- MnFe2Pd3 (P4/mmm): GGA-PBEsol (remark: not the ground state) density 9.941 g/cm³, mean distance to the nearest neighbour 2.646 Å, lattice constant a 2.719 Å, lattice constant c 10.98 Å, mean distance from the Pd site to its first shell of neighbours 2.783 Å
- CrCu3 (Pm-3m): r²SCAN density 8.049 g/cm³, mean distance to the nearest neighbour 2.606 Å, lattice constant a 3.685 Å, mean distance from the Cu site to its 12 nearest neighbours 2.606 Å
- CuAgZnSiTe4 (I-4): HSE06 density 5.649 g/cm³, mean distance to the nearest neighbour 2.595 Å, lattice constant a 6.078 Å, lattice constant c 12.34 Å, mean distance from the Zn site to its 4 nearest neighbours 2.708 Å
- CoCuAl4 (R-3m): r²SCAN density 4.167 g/cm³, mean distance to the nearest neighbour 2.419 Å, lattice constant a 4.018 Å, lattice constant c 19.70 Å, mean distance from the Co site to its 8 nearest neighbours 2.421 Å
- LaMn2O6 (P-31m): GGA-PBEsol density 5.352 g/cm³, mean distance to the nearest neighbour 1.917 Å, lattice constant a 4.908 Å, lattice constant c 5.127 Å, mean distance from the La site to its 6 nearest neighbours 2.410 Å
- Sr2CdAgIn2 (Cm): r²SCAN density 6.090 g/cm³, mean distance to the nearest neighbour 3.056 Å, mean distance from Ag to its 10 nearest neighbours 3.305 Å, mean distance from Cd to its 10 nearest neighbours 3.331 Å
- Be2HgZnS4 (Cm): HSE06 density 4.668 g/cm³, mean distance to the nearest neighbour 2.183 Å, lattice constant a 12.52 Å, lattice constant b 3.692 Å, lattice constant c 6.435 Å, β of the conventional cell 99.70 °
- Nb4ZnC2S (P-6m2): r²SCAN density 7.242 g/cm³, mean distance to the nearest neighbour 2.318 Å, lattice constant a 3.232 Å, lattice constant c 12.50 Å, mean distance from the Nb site to its 3 nearest neighbours 2.195 Å
- scheelite-type yttrium orthovanadate (I4_1/a): r²SCAN density 4.781 g/cm³, mean distance to the nearest neighbour 1.827 Å, lattice constant a 5.028 Å, lattice constant c 11.20 Å, mean distance from Y to its 8 nearest neighbours 2.368 Å; vs measured: a = 5.04, c = 11.24 Å (powder, X-ray diffraction); YVO4 (zircon, I41/amd): density 4.23 g/cm³ (single crystal)
- Ti4GaB2S (P-6m2): r²SCAN density 4.662 g/cm³, mean distance to the nearest neighbour 2.331 Å, lattice constant a 3.230 Å, lattice constant c 12.41 Å, mean distance from the B site to its 6 nearest neighbours 2.221 Å
- IrAl3 (Cmcm): r²SCAN density 7.602 g/cm³, mean distance to the nearest neighbour 2.571 Å, lattice constant a 2.991 Å, lattice constant b 9.482 Å, lattice constant c 8.416 Å, mean distance from the Ir site to its 9 nearest neighbours 2.598 Å
- L12 Pt3Ag (Pm-3m), +0.8% biaxial strain in the (001) plane: r²SCAN density 18.33 g/cm³, mean distance to the nearest neighbour 2.802 Å, shortest distance from Ag to its first shell of neighbours 2.802 Å, longest distance from Ag to its first shell of neighbours 2.829 Å, strain normal to the (001) plane -1.129 %